Computed values

Crystal; Space group; System; expt.; Theory; Remark; Result
trigonal Ga₃InS₂Se₂; P3m1, trigonal; Pb(In), 1 out of 4; -; LDA; doubtful: it includes the strain energy of another functional's geometry; energy of substitution 1.7 eV
monoclinic O₃Sc₂; C2/m, monoclinic; (100) facet, film thickness 11.3 Å; bulk O3Sc2 (Ia-3): band gap = 6.3 eV; GGA-PBEsol; -; calculated bandgap 3.7 eV
diamond cubic Si; Fd3̄m, cubic; Sb(Si), 1 out of 32; -; optB86b-vdW; doubtful: it includes the strain energy of another functional's geometry; energy of substitution 1.1 eV
monoclinic BiCl₄Li; C2/m, monoclinic; -; -; r2SCAN+rVV10; doubtful: it includes the strain energy of another functional's geometry; formation energy from the elements -1.5 eV atom⁻¹
hexagonal ILiO₃; P6₃, hexagonal; Fᵢ×, supercell size: 30 atoms; -; MS2; -; "M_tot per cell 1 μ_B; maximum local spin moment 0.095 μ_B"
monoclinic MoS₂Se₂W; Cm, monoclinic; freestanding sheet, thickness of 2 layers; -; PBE+D3(BJ); doubtful; effective mass of electrons 0.54 mₑ
tetragonal GeLaPt₂Si; P4/nmm, tetragonal; -; -; GGA-PBE; -; cell volume per atom 19 A^3/atom
NiAs-type CrTe; P6₃/mmc, hexagonal; -; saturation moment per atom = 1.15 μB (NiAs-type hexagonal, 2 K, vibrating sample magnetometry); GGA-PBE; -; net magnetization 1.7 μB/atom
tetragonal NdPd₂Si₂; I4/mmm, tetragonal; biaxially strained by +1.6% in the (001) plane; -; GGA-PBEsol; -; "D(E) averaged from about 0.4 eV below to about 0.4 eV above EF 1.750 states/eV per atom; near-EF spin polarization 66.28 %; maximum local spin moment 3.015 μ_B"
orthorhombic N₂OSi₂; Cmc2₁, orthorhombic; Ga(Si), 1 out of 12; -; GGA-PBE; -; "cell length a 9.051 Å; b-axis length 5.582 Å; cell parameter along the c axis 4.944 Å; average distance from the dopant site to its 4 nearest neighbors 1.883 Å; lattice volume change on a per-atom basis 2.567 %"
cubic BaO₆SrTiZr; F4̄3m, cubic; -; -; r²SCAN; doubtful: the cell and its end members may not have kept one structure; mixing energy relative to Ba₂ZrTiO₆ and Sr₂ZrTiO₆ in the Fm3̄m structure 4.921 meV per atom
rock salt NSc; Fm3̄m, cubic; (110) facet, film thickness 9.5 Å; -; GGA-PBEsol; -; electron affinity χ 3.0 eV
Ni2AlSb; Pmm2; (110) surface, 7.2 Å film; -; GGA-PBE; -; surface formation energy 0.6 J m-2
trigonal Ge₅Si₆Sn; P3m1, trigonal; -; -; GFN1-xTB (tight binding); -; "elastic stiffness coefficient c44 31.65 GPa; ν_VRH 0.287; hardness (Vickers, empirical estimate) 5.524 GPa"
trigonal AsIn₃P₂; P3̄m1, trigonal; Si(P), 1 out of 8; -; LDA; doubtful: it includes the strain energy of another functional's geometry; energy of substitution 1.0 eV
alpha-SiZr; -; (001) facet, film thickness 10.6 Å; -; GGA-PBE; doubtful: it includes the strain energy of another functional's geometry; surface formation energy 2.3 J m-2